{"formula": "Pd", "sg": "Fm-3m", "xc": "r²SCAN", "net spin moment [Bohr magnetons per atom]": 0.4}
{"formula": "rhombohedral GaMg2O6Sb", "sg": "R3", "xc": "AFQMC on cohesion (with the RPA's size correction)", "AFQMC atomization energy per atom [eV per atom]": 4.844, "proportion of the cohesion energy arising from correlation effects [%]": 40}
{"formula": "perovskite O3SmV", "xc": "r²SCAN+U", "calculated density [g/cm^3]": 7.12, "energy above the lowest-energy combination of other phases [meV atom⁻¹]": -90, "observed": "density = 7.03 g/cm³ (perovskite, from unit-cell volume)"}
{"formula": "ZnAl2GeN4", "sg": "Pmn21", "xc": "r²SCAN", "E_f [eV per atom]": -1.0}
{"formula": "popovite (As2Cu5O10)", "xc": "r²SCANh", "band gap calculated with the r2SCANh hybrid functional [eV]": 2.25, "ΔEg (smallest vertical gap minus band gap, r²SCANh) [eV]": 0.22}
{"formula": "monoclinic AuBa2In3", "sg": "Cm", "xc": "r²SCAN", "remark": "the magnetic order is undecided", "largest atomic magnetic moment [μB]": 0.04, "spontaneous magnetization [T]": 0.02, "magnitude of the spin polarisation P at the Fermi energy [%]": 17}
{"formula": "cubic BaO3Sn (210)", "sg": "Pm-3m", "xc": "r²SCAN", "E_surf [J/m^2]": 1.4}
{"formula": "anti-rutile NTi2", "xc": "PBEsol+DMFT at 600 K, paramagnetic", "DFT+DMFT mass enhancement factor": 1.18, "electronic specific heat coefficient γ per formula unit from dynamical mean-field theory [mJ/(mol K²)]": 4.3, "DMFT local moment μ_loc (instantaneous) [μB]": 1.561, "long-time local moment from DMFT [μB]": 0.06, "gap in the paramagnetic DMFT spectral function [eV]": 0.0}
{"formula": "orthorhombic B6Mo2V3 (151)", "sg": "Cmmm", "xc": "r²SCAN", "E_surf [J/m^2]": 3.2}
{"formula": "rhombohedral SbScTe3", "sg": "R3m", "xc": "HSE06", "theoretical minimum vertical gap between the valence and conduction bands [eV]": 1.13}
{"formula": "cubic As7In8P", "sg": "F-43m", "xc": "HSE06", "calculated density [g/cm^3]": 5.44, "energy above the lowest-energy combination of other phases [meV atom⁻¹]": 3}
{"formula": "monoclinic Ba2Bi2O5", "sg": "P21/c", "xc": "r²SCAN+rVV10", "shear modulus G [GPa]": 27, "Young's modulus of elasticity [GPa]": 69}
{"formula": "Be2GeSiN4", "sg": "I-4", "xc": "AFQMC on cohesion (with the RPA's size correction)", "AFQMC atomization energy per atom [eV per atom]": 5.50, "proportion of the cohesion energy arising from correlation effects [%]": 37}
{"formula": "monoclinic CCuLi3O7P", "sg": "P21/m", "xc": "r²SCAN+U", "calculated density [g/cm^3]": 3.10, "energy above the lowest-energy combination of other phases [meV atom⁻¹]": 39}
{"formula": "rhombohedral Al4C5Hf2", "sg": "R-3m", "xc": "r²SCAN", "bulk modulus K [GPa]": 198}
{"formula": "La4Os6O19", "sg": "I23", "xc": "r²SCAN", "V/N [Å3/atom]": 13, "observed": "volume = 12.78 Å³/atom (diffraction)"}